Computed values

- VNbTaSi6 (space group P2): GGA-PBE density 6.444 g/cm³, mean distance to the nearest neighbour 2.534 Å, lattice constant a 4.714 Å, lattice constant b 6.525 Å, lattice constant c 4.756 Å, β of the conventional cell 119.7 °
- Au2Ba (space group P6/mmm): r²SCAN density 10.41 g/cm³, mean distance to the nearest neighbour 3.033 Å, lattice constant a 4.860 Å, lattice constant c 4.141 Å, mean distance from the Au site to its 3 nearest neighbours 2.806 Å; vs observed: a = 4.804, c = 4.119 Å (diffraction)